DFT results

Crystal; Space group; Theory; Atomic volume [Å^3/atom]; observed
tetragonal AlNbTi2; I4/mmm, No. 139; r²SCAN; 16.9; -
orthorhombic chromium(III) oxychloride; Pmmn, No. 59; r²SCAN+U+rVV10; 15.8; -
cubic MgSeO4·3H2O; P2_13, No. 198; r²SCAN; 9.6; -
triclinic Hf5LiO39ScZr14; P1, No. 1; r²SCAN; 11.7; -
hexagonal B4TbZr; P6/mmm, No. 191; r²SCAN+rVV10; 11.1; -
monoclinic CaIn2Na4PbS7Se; Pm, No. 6; r²SCAN; 22.2; -
orthorhombic BaIrNi; Imma, No. 74; r²SCAN; 19.2; -
FeCo3B4; Pm; r²SCAN; 7.7; -
orthorhombic B2C4CrTi2V3; Amm2, No. 38; r²SCAN; 9.3; -
Zr3GaC2Sb; R3m; GGA-PBEsol; 16.6; -
orthorhombic sodium chromate; Fddd, No. 70; r²SCAN; 13.6; Na2CrO4 (Cmcm): volume 13.84 Å³/atom (diffraction)
monoclinic F2Mg3Nb4O12; C2/c, No. 15; r²SCAN; 11.4; -